DFT-LDA predicts that AgCu4Nb in F-43m has a volume of 12.6 Å³ per atom.
r²SCAN+SOC gives AcRb2S4Y in P2/m a volume of 30.3 Å³ per atom.
DFT (PBEsol) predicts that Cu2GeTe4Zn in I-4 (ε_biax = +1% in the (110) plane) has a volume of 26.9 Å³ per atom.
HSE12s predicts that Y3RhAl3Sn2 in P-62m has a volume of 21.6 Å³ per atom.
TM predicts that KRbNaBiF6 in F-43m has a volume of 17.6 Å³ per atom.
PET-OMat-S (machine-learned potential) gives GaAsO4 in I-4 a volume of 17.0 Å³ per atom. Measurements on GaAsO4 (P3121) find a volume of 13.63 Å³/atom (293 K, diffraction).
PET-OMat-S (machine-learned potential) gives B3P2Sb in P3m1 (+0.5% biaxial strain in the (0001) plane) a volume of 14.0 Å³ per atom.
hybrid DFT (HSE06) gives OS5W2 in C2/m (remark: doubtful: it relaxed to a cell whose proportions differ from the given one's by over 8%) a volume of 29.2 Å³ per atom.
DFT (PBEsol) gives Nb5VMo2 in C2 a volume of 16.4 Å³ per atom.
hybrid DFT (HSE06) predicts that C2MgMnO6 in R-3 (ε_biax = -1% in the (10-10) plane) has a volume of 9.7 Å³ per atom.
DFT (PBEsol) gives Cu4ScTiZr6 in I4mm (ε_biax = -1.2% in the (001) plane) a volume of 18.0 Å³ per atom.
r²SCAN+D3(BJ)-ATM gives As2CaSrZn in Cmc21 a volume of 24.6 Å³ per atom.
DFT (r2SCAN) gives Ga2InSrZn in Imm2 a volume of 22.2 Å³ per atom.
HISS+SOC predicts that CuHfPd2 in I4/mmm has a volume of 15.3 Å³ per atom.
DFT (r2SCAN) gives Al2As3Ga4P3 in P-4m2 a volume of 21.5 Å³ per atom.
optB86b-vdW predicts that Ag2BaPb2 in I4/mmm has a volume of 28.6 Å³ per atom.